DFT results

- Sr2RuSnO6 (space group I4/m), +2.4% uniaxial strain along [100]: MACE-MPA-0 (machine-learned potential) (remark: not the ground state) volume per atom 13 Å3/atom
- tetragonal Sr₂HfRuO₆ (space group P4/mmm): SevenNet-0 (machine-learned potential) Voigt–Reuss–Hill shear modulus 71.75 GPa, aggregate Young's modulus Y (VRH) 186.6 GPa, single-crystal elastic constant C11 275.6 GPa, single-crystal elastic constant C12 92.14 GPa, single-crystal elastic constant C13 94.85 GPa, single-crystal elastic constant C33 284.4 GPa
- CaFeCoSb2 (space group I-4m2): DFT-PBE (remark: not the ground state) DOS within ~0.2 eV of EF 0.927 states/eV per atom, spin polarisation near the Fermi level -13.70 %, largest local spin magnetic moment μ_spin 1.702 μ_B
- trigonal Cd₅HgS₅Se (space group P31m): PET-OMat-S (machine-learned potential) enthalpy of formation -0.6 eV/atom
- orthorhombic CdSn₂MgO₄ (space group Imm2): DFT (LDA) (remark: doubtful) harmonic mean of the directional hole effective masses 0.907 m_e
- HgInGaSe4 (space group Aem2), at 2 GPa: DFT (LDA) volume per atom 25 Å3/atom
- rhombohedral YGa₄N₅ (space group R3̄m): DFT-PBE volume per atom 11 Å3/atom
- TaW (space group Cmmm): DFT-PBEsol enthalpy of formation -0.1 eV/atom
- Cs2ScTlCl6 (space group Fm-3m), +1.6% biaxial strain in the (001) plane: DFT-PBE harmonic mean of the directional hole effective masses 0.688 m_e
- rhombohedral Ge₃Si₃N₈ (space group R3), (0001) in-plane biaxial strain of -2.4%: DFT-PBE ε⊥ (normal to the (0001) plane) 1.236 %
- hexagonal KCuAs (space group P6₃/mmc): DFT (LDA) enthalpy of formation -0.2 eV/atom
- rhombohedral Al₂PAs (space group R3̄m): DFT (LDA) volume per atom 17 Å3/atom
- GaAl2N3 (space group P3m1), -0.75% biaxial strain in the (10-10) plane: DFT-PBEsol effective mass of electrons 0.38 m_e
- orthorhombic NaScSe₂O₆ (space group Pnma), +2.25% [010]/[100] shear strain: DFT-r2SCAN mean nearest-neighbor separation 1.813 Å, shortest Se nearest-neighbour distance 1.698 Å, longest Se–X distance (X = first-shell neighbor) 1.717 Å
- MgAg3 (space group P63/mmc): DFT-PBE lowest optical-branch frequency at the BZ center (negative for an imaginary mode) 64.36 cm⁻¹
- hexagonal Fe₂SSe (space group P6̄m2), P = 2 GPa: DFT-PBEsol volume per atom 13 Å3/atom
- tetragonal Er₂Fe₂Sn (space group P4/mbm): DFT-PBE lattice parameter a 7.019 Å, cell length c 4.102 Å
- cubic Ge₂HfTiO₆ (space group Fm3̄m): DFT-HSE06 computed Eg^dir 2.900 eV
- trigonal YAlN₂ (space group P3m1): DFT-PBEsol density ρ 4.241 g/cm³, mean nearest-neighbor separation 1.977 Å, lattice parameter a 3.459 Å, cell length c 5.436 Å, average Y-site bond length (4 nearest neighbors) 2.186 Å
- tetragonal PbHgS₂ (space group P4̄m2): DFT-PBEsol density ρ 6.556 g/cm³, mean nearest-neighbor separation 2.631 Å, lattice parameter a 4.365 Å, cell length c 6.274 Å, average Pb-site bond length (4 nearest neighbors) 2.818 Å
- rutile-type ZrO₂, (100) in-plane biaxial strain of -1.2%: AM05 computed Eg^dir 3.566 eV; vs lab value: unstrained ZrO2 (monoclinic, P21/c): smallest direct gap = 5.3 eV (electron energy loss spectroscopy)
- CdZn3Te4 (space group P3m1): Stillinger-Weber (force field) volume per atom 30 Å3/atom
- monoclinic ZrTiO₄ (space group Cm), +1.6% uniaxial strain parallel to [010]: DFT-HSE06 computed Eg^dir 4.796 eV; vs lab value: unstrained ZrTiO4 (alloy, Pbcn): band gap = 3.65 eV (diffuse reflectance at room temperature)
- orthorhombic W₂SSe₃ (space group Pmn2₁), (001) in-plane biaxial strain of -0.75%: DFT (LDA) (remark: doubtful) effective mass of electrons 0.43 m_e